DFT results

At the DD-r²SCANH level, Sc5GaN6 (Cm) shows a calculated band gap Eg of 4.19 eV.
According to HSE06+BSE, CaV2O6 (C2/m) (+1% uniaxial strain along [001], other dimensions held) has an exciton binding energy (lowest direct state) of 1.810 eV, an EX (lowest bright state) of 2.697 eV and a BSE refractive index at 589 nm of 2.130.
At the rMGGAC level, HInO2 (R3m) (remark: doubtful: the run may have ended in a false, metastable or unconverged electronic or spin state) shows a calculated min. direct gap of 3.332 eV. When HInO2 (Pmn21) is measured, the optical gap is 3.7 eV (at an unstated temperature, by diffuse reflectance, on a powder).
According to PBEsol, TaSi (Pnma) (remark: without LO-TO splitting) has a highest phonon wavenumber at q = 0 (without LO–TO splitting) of 442 cm^-1.
At the HSE06 level, ordered AlAs0.4P0.6 (R3m) shows a calculated band gap Eg of 1.95 eV.
According to HSE06, CGe2Si2 (R3m) has a mean density of states in a window of roughly ±0.2 eV centred on EF of 0.080 states/eV per atom.
According to WC, wurtzite InP (+0.75% uniaxial strain along [1-100]) has a calculated min. direct gap of 0.578 eV. Experimentally, InP (P63mc) has a band gap of 1.42 eV (nanostructure, 300 K, photoluminescence).
According to HSE06, Sr2Ge (Fm-3m) (-1% uniaxial strain along [111]) has a calculated min. direct gap of 0.744 eV.
According to MACE-MPA-0+D3(BJ) (machine-learned potential), InSiTe3 (P-31m) (remark: without LO-TO splitting) has a highest phonon wavenumber at q = 0 (without LO–TO splitting) of 492 cm^-1.
According to r²SCAN, NiCuAl2 (P3m1) has a formation energy from the elements of -0.09 eV atom⁻¹.
According to WC, Pt2CuAl (Pmmm) has a calculated band gap Eg of 0.00 eV.
At the PET-MAD-S 1.6 (machine-learned potential) level, ScCuGa2 (R-3m) shows an arithmetic mean of the Voigt and Reuss shear moduli of 52.01 GPa, a modulus of elasticity (Hill average) of 130.3 GPa, an elastic modulus C11 of 184.4 GPa, an elastic modulus C12 of 62.84 GPa, an elastic modulus C13 of 43.52 GPa and an elastic modulus C33 of 136.0 GPa.